PBE predicts that chromium orthovanadate in Imma, No. 74 has a volume of 11.3 Å³/atom. Experimentally, CrVO4 (Cmcm) has a volume of 11.38 Å³/atom (diffraction). PBE+D2 predicts that C2LiO6V in R32, No. 155 (remark: doubtful: it includes the strain energy of another functional's geometry) has an energy of formation of -1.71 eV/atom. PET-MAD-S 1.6 (machine-learned potential) predicts that CsCl-type AgLi has a bulk modulus of 42 GPa. PBE predicts that rock-salt titanium mononitride ((001) in-plane biaxial strain of +1.2%) (remark: without LO-TO splitting) has a top optical phonon of 517 cm-1. PET-OMat-S+D3(BJ) (machine-learned potential) predicts that Al6SSe5 in Cm, No. 8 has a bulk modulus of 27 GPa. LDA gives MoSeTe in P3m1, No. 156 (remark: doubtful: it includes the strain energy of another functional's geometry) an energy relative to the P-6m2 order with 0% unlike pairs of -2.394 meV/atom. r²SCANh predicts that La2LuO6Y in Pm, No. 6 has a theoretical smallest direct gap of 5.425 eV. LAK predicts that CaMg4Yb in P-6m2, No. 187 (remark: 4f levels left out) has a theoretical band gap of 0.00 eV. MACE-MPA-0 (machine-learned potential) gives C3Ge2Si3Sn2 in R3m, No. 160 ((0001) in-plane biaxial strain of +2.4%) an energy relative to the unstrained cell of 10.84 meV/atom and a mean in-plane stress, positive in tension of 4.046 GPa. PBE0+D3(BJ)-ATM gives CdMg2Te5Zn2 in Imm2, No. 44 ((010) in-plane biaxial strain of -0.75%) a theoretical band gap of 3.03 eV. PBEsol gives MgO2Zn in R-3m, No. 166 a volume of 9.5 Å³/atom. PBE+U predicts that EuGa2Ni3 in P6/mmm, No. 191 has an energy of formation of -0.41 eV/atom.